DFT results

According to DFT-PBEsol, the (11-20) surface of CdHgSTe (space group R3m) (8.7 Å film) has a γ_surf of 0.19 J m-2.
When Pt3In7 (Im-3m) is measured, a = 9.432 Å (single crystal, 295 K, single-crystal X-ray diffraction). At the DFT (r2SCAN) level, Pt3In7 (space group Im-3m) shows a unit-cell parameter a of 9.516 angstrom.
According to DFT-PBE, the (100) surface of Ru2CuAl (space group Pmn21) (4.3 Å film) (remark: doubtful: it includes the strain energy of another functional's geometry) has a γ_surf of 1.52 J m-2.
According to hybrid DFT (HSE06), TiSi3O8 (space group Immm) has a calculated band-gap energy of 3.65 eV.
According to DFT-PBE, Ta2ZnS4 (space group P-3m1) (remark: doubtful) has an electronic density of states near the Fermi level (within about 0.2 eV) of 0.152 states/eV per atom.
At the TPSS level, germanium on the gallium site in cubic Cr3Ga (space group Pm-3n) (site fraction 1/8) (remark: doubtful: it includes the strain energy of another functional's geometry) shows a ΔE_sub of -0.37 eV.
At the DFT-PBEsol level, the (100) face of monoclinic WMo5 (space group C2/m) (11.5 Å thick film) shows an E_vac − E_F of 4.17 eV.
At the DFT-PBEsol level, a (010) film of FeSb2 (about 13 Å thick, with P for the outermost Sb) shows an electronic density of states near the Fermi level (within about 0.2 eV) of 0.584 states/eV per atom, a degree of spin polarisation around E_F of -13.77 % and a maximum site-projected spin moment of 0.667 μ_B.
In experiments on CdS (P63mc), the electron affinity is 4.5 eV (approximate value). According to DFT-PBEsol, the (10-10) face of wurtzite CdS (10.7 Å thick film) has a conduction band minimum below the vacuum level of 4.50 eV.
According to GLLB-SC, rhombohedral AlInO3 (space group R3c) has a calculated minimum vertical band gap of 4.624 eV.
According to PET-OMat-S (machine-learned potential), a neutral aluminum vacancy (site 2 of 2) in monoclinic In2GaAl3P6 (space group Cm) (relative to the pure elements, supercell of 36 atoms) has an energy of formation of 4.82 eV.
According to DFT-PBEsol, an atomically thin sheet of NbSe2 has an E_vac − E_F of 5.57 eV.